compound	symmetry	system	functional	remark	result	experiment
monoclinic NaNiO2	-	-	DFT (PBE)	not the ground state	maximum spin magnetic moment on a single atom 0.689 μB	ordered moment = 1 μB (monoclinic Jahn-Teller distorted layered structure, powder, for Ni, neutron diffraction)
sulvanite Cu3NbS4	P-43m	-	r2SCAN meta-GGA	-	calculated bandgap 1.84 eV	-
PbSiCSn	P3m1	-	r2SCAN meta-GGA	doubtful	average electron speed at the Fermi level 7.714 10⁵ m/s	-
SbTaO4	Cmmm	-	DFT (PBE)	-	a 7.109 Å; lattice parameter b 7.284 Å; length of lattice vector c 3.208 Å; ρ 7.330 g/cm³; avg. NN distance rNN 2.046 Å	SbTaO4 (stibiotantalite, Pna21): density = 7.53 g/cm³ (calculated from X-ray cell)
Pb3SeTe2	P-3m1	external pressure of 1 GPa	DFT (PBE)	-	a 4.517 Å; length of lattice vector c 11.06 Å; ρ 8.120 g/cm³; avg. NN distance rNN 3.172 Å	-
Ge4SSeTe2	P2/m	-	PET-OMat-S (machine-learned potential)	-	atomic volume 24.2 A^3/atom	-
SrTiO3	Amm2	-	DFT (PBE)	-	calculated bandgap 2.03 eV	SrTiO3 (perovskite): band gap = 3.2 eV (approximate value)
La2Si2O7	P21/m	-	MACE-MPA-0+D3(BJ) (machine-learned potential)	-	G_VRH 42.19 GPa; Hill Young's modulus EH 110.2 GPa; Hill-averaged Poisson ratio 0.306; longitudinal acoustic velocity (polycrystalline average) 5.748 km/s; transverse sound velocity vt of the polycrystalline aggregate 3.041 km/s; θD from elastic constants 412.6 K	-
Ge3Si	P3m1	-1.2% (0001) biaxial strain	PBE0	doubtful: the step to a band edge, which was taken from another method's bands, may not hold here	calculated Eg^dir 1.581 eV	-
wurtzite ZnTe	P63mc	external pressure of 2 GPa	SCAN	-	atomic volume 27.2 A^3/atom	ZnTe (P63mc) at ambient pressure: volume = 27.59 Å³/atom (diffraction)
NiCu7	Cmmm	-	MACE-MPA-0 (machine-learned potential)	without LO-TO splitting	ω_max(Γ) 245 1/cm	-
CsTlBrF2	Imm2	-	DFT (PBE)	-	enthalpy of formation -1.88 eV per atom	-
NiSnCl6	R3	fixed NiSnBr6 cell	DFT-LDA	-	CBM effective mass 5.19 m₀	-
Ag3CuIn2Sn2	Pm	+2.4% biaxial strain in the (100) plane	DFT (PBE)	-	density of states N(E) averaged over approximately EF ± 0.2 eV 0.391 states/eV per atom; average of the two in-plane principal stresses (tension taken as positive) 1.257 GPa	-
TiZrS4	P-3m1	+2.4% (0001) biaxial strain	DFT-LDA	-	strain energy per atom 11.62 meV per atom; average of the two in-plane principal stresses (tension taken as positive) 3.903 GPa	-
HfSnO4	P-4m2	-	GW (G0W0@PBE)	-	calculated bandgap 2.94 eV	-